Calculated properties

A disordered solid solution of TiB0.5Si0.5 [Pnma] was studied in DFT-r2SCAN, where its volume equals 13 Å³/atom.
In experiments on La5Ti5O17 (P21/c), the volume is 12.55 Å³/atom (293 K, diffraction). La5Ti5O17 [Pnnm] was studied in DFT-r2SCAN, where its volume equals 13 Å³/atom.